First-principles data

[GGA-PBEsol] rhombohedral AlIn2ScO6 (R3), Ge_Al defect, 1 in every 4 substituted: calculated largest spacing between adjacent energy levels near the Fermi level = 2.442 eV, calculated highest occupied to lowest unoccupied eigenvalue gap = 0.000 eV
[r²SCAN] MgIrGe (P4/nmm), (001) surface, 12.3 Å film: surface energy per unit area = 0.87 J m-2
[r²SCAN] BaTi2Nb2O6 (P4/mmm), neutral Nb vacancy, 33-atom cell, from the pure elements: formation energy E_f = 2.52 eV
[rVV10] Sc4C2F3 (P-3m1), sheet, 2 layers: cleaving energy = 0.33 J m-2
[r²SCAN] hexagonal Ga5Mn6 (P63/mmc), neutral H_i defect, 44-atom supercell, Ga-rich conditions: formation energy E_f = 0.39 eV
[LDA (VWN)] kotulskite (palladium monotelluride): electronic density of states near the Fermi level (within about 0.4 eV) = 0.525 states/eV per atom
[HISS] tetragonal PtIrSc2 (P4/mmm): calculated band-gap energy = 0.00 eV
[HISS] orthorhombic Hg2MgS3 (Imm2), (010) face, 6.1 Å thin film: calculated lowest direct bandgap = 2.888 eV
[rigid-ion Morse (force field)] MgTiO3 (P-1): bulk modulus B_0 = 73 GPa [experiment: MgTiO3 (R-3): bulk modulus 161 GPa (single crystal, high-pressure single-crystal X-ray diffraction)]
[r²SCAN] tetragonal BiMgCa (I4/mmm), (100) face, 4.5 Å thin film: ionization energy = 3.61 eV
[HSE12s] trigonal Ti6NO (P-31c): electronic density of states near the Fermi level (within about 0.4 eV) = 0.376 states/eV per atom
[DFT-LDA] tetragonal Mn4ScP2 (P42/mnm): calculated band-gap energy = 0.00 eV
[MACE-MPA-0 (machine-learned potential)] tetragonal Rh5Ir3 (P4/mmm): atomic volume = 14.2 Å^3/atom
[HSE] Hf2CSe MAX phase: electronic density of states near the Fermi level (within about 0.4 eV) = 0.176 states/eV per atom
[optPBE-vdW] 1T-silicon ditelluride, Br_Te defect, 1 in every 18 substituted: electronic density of states near the Fermi level (within about 0.4 eV) = 0.451 states/eV per atom
[r²SCAN] orthorhombic AgBC4P2N2 (Cmm2): hole effective mass m_h* harmonically averaged over directions = 1.744 m₀
[r2SCAN+rVV10] Rb4ICl7 (Amm2) (remark: doubtful: the cell and its end members may not have kept one structure): excess enthalpy over a mechanical mixture of I4/mmm RbCl2 and I4/mmm RbI2 = 49.60 meV/atom
[HSE] rhombohedral V2Zr3C5 (R-3m), neutral Va_Zr defect (site 1 of 2), 40-atom supercell, elemental reference states (remark: doubtful: it includes the strain energy of another functional's geometry): formation energy E_f = 8.82 eV
[HSE] Ir2CoPt (R3m), (11-20) surface, 6.7 Å film: net magnetization = 0.84 Bohr magnetons per atom
[GGA-PBEsol] rhombohedral Al3NiPt2 (R3m), Ga_Al defect (site 2 of 3), 4.76% Ga substitution: electronic density of states near the Fermi level (within about 0.4 eV) = 0.502 states/eV per atom
[GFN1-xTB (tight binding)] orthorhombic InAl3NPAs2 (Pmm2): excess enthalpy over a mechanical mixture of Pmm2 In4NPAs2 and Pmm2 Al4NPAs2 = -175.3 meV/atom
[SevenNet-0 (machine-learned potential)] tetragonal Ag5SF4 (I4/m): atomic volume = 16.1 Å^3/atom
[r²SCAN] monoclinic ZnLi2GeS4 (Pc), Sb_Ge defect, 1 in every 4 substituted: net spin magnetic moment per cell = 1 μB, largest atomic spin magnetic moment = 0.177 μB
[HSE] ScZr2Co (Pnma), (001) surface, 8.5 Å film: calculated band-gap energy = 0.00 eV